{"formula": "trigonal Te", "sg": "P3121", "xc": "QSGW with the vertex", "quasiparticle band gap from QSGW including vertex corrections [eV]": 0.56, "E_g^dir (QSGW + vertex) [eV]": 0.59, "observed": "band gap = 0.34 eV (at 10 K, by optical absorption, on a single crystal), band gap = 0.33 eV"}
{"formula": "GaHf6N3", "sg": "P2_1/m, monoclinic", "xc": "LDA", "net spin moment [Bohr magnetons per atom]": 0.00}